1. Cd3HgZnTe5(010) surface (#8), 9.1 Å film: DFT-PBE electron affinity 3.74 eV
2. GaAl3O6 (#146): HSE06@PBE theoretical bandgap energy 6.66 eV [expt.: GaAl3O6 (alloy, R-3c): band gap = 7.88 eV (film, XPS energy-loss onset)]
3. CdSiH6 (#148): DFT-PBEsol N(E) within ~0.4 eV of EF 0.108 states/eV per atom
4. Zr3Al (Pm-3m), (111) surface, 10.1 Å film: WC N(E) within ~0.2 eV of EF 1.493 states/eV per atom
5. 2H graphite (carbon), point defect N_C (site 1 of 2), 3.57% N: DFT-HSE06 (remark: doubtful) total magnetization of the cell 0.500 μ_B, maximum atom-resolved spin moment 0.053 μ_B
6. BiSb3Se2Te4 (#8), 2D sheet, 1 layer: DFT-HSE06 electron affinity 4.19 eV
7. Si3Ge (#115): WC (remark: doubtful: it includes the strain energy of another functional's geometry) ΔH_mix from the Fd-3m end members Si and Ge 9.372 meV/atom
8. WMoAl10 (#149), point defect Mo_Al⁰ (site 5 of 5), 36-atom cell, from the pure elements: PET-OMat-S (machine-learned potential) E_f 1.03 eV